Simulation summary

According to HSE06, rhombohedral Au6In2Si (R-3m) has a calculated band gap of 0.0 eV.

At the GW (G0W0@r²SCAN) level, rhombohedral Si5O(PO4)6 (R-3) shows a calculated band gap of 9.8 eV.

At the HSE06 level, monoclinic ordered ThTa0.5Nb0.5N3 (P21/c) shows a calculated band gap of 1.3 eV.

At the HSE06 level, monoclinic C12H10N2S2 (P21) shows a calculated band gap of 3.5 eV.

According to HSE06, triclinic Cs4HgP2S8 (P-1) has a calculated band gap of 3.3 eV.

According to r2SCAN, triclinic ordered Hg1.75Cd0.25H3 (P-1) has a calculated band gap of 0.0 eV.

According to r2SCAN, Sc2CoRu (Fm-3m) has a calculated band gap of 0.0 eV.

According to HSE06, triclinic C20H26N4 (P-1) has a calculated band gap of 4.9 eV.

At the HSE06 level, beta-SrCN2 shows a calculated band gap of 4.4 eV.

At the HSE06 level, monoclinic NiPS3 (C2/m) shows a calculated band gap of 2.9 eV. When it is measured, the optical gap is 1.8 eV (roughly, the onset of absorption above weak d–d peaks, between 10 and 400 K, by spectroscopic ellipsometry, on a single crystal).

According to HSE06, tetragonal FrK3H4 (I4/mmm) has a calculated band gap of 3.3 eV.

At the HSE06 level, Tl2Hg2PaI6 (C2/m) shows a calculated band gap of 2.6 eV.